| compound | symmetry | measured | theory | remark | magnetic moment [μB per atom] |
|---|---|---|---|---|---|
| MoCoIr2 | Cmcm | - | r2SCAN meta-GGA | - | 0.00 |
| C5 O1 Ti6 | P4/mmm | - | r2SCAN meta-GGA | - | 0.00 |
| B9 Cs1 Hf3 | P6/mmm | - | r2SCAN meta-GGA | - | 0.00 |
| Au1 Ge6 Lu1 Pt5 Ti5 | Cm | - | r2SCAN meta-GGA | - | 0.00 |
| K3Sr5Ge4Ta4O24 | P-43m | - | r2SCAN meta-GGA | the magnetic order is undecided | 0.02 |
| Se4 Si1 Sn3 | Pmc2_1 | - | r²SCAN+rVV10 | - | 0.00 |
| Pd2 S1 | P-3m1 | - | r2SCAN meta-GGA | - | 0.00 |
| Ac2MgSiN4 | P3121 | - | r²SCAN+rVV10 | - | 0.00 |
| magnesium fluoride | P-31m | - | r2SCAN meta-GGA | - | 0.00 |
| BaRuO3 | R-3m | BaRuO3 (3C cubic perovskite, Pm-3m): saturation moment per atom 0.16 μB | r2SCAN meta-GGA | - | 0.00 |
| B1 Bi1 Ti1 | Cmcm | - | r2SCAN meta-GGA | - | 0.00 |
| Re3MnGa2Al2Si4 | P4mm | - | r2SCAN meta-GGA | - | 0.00 |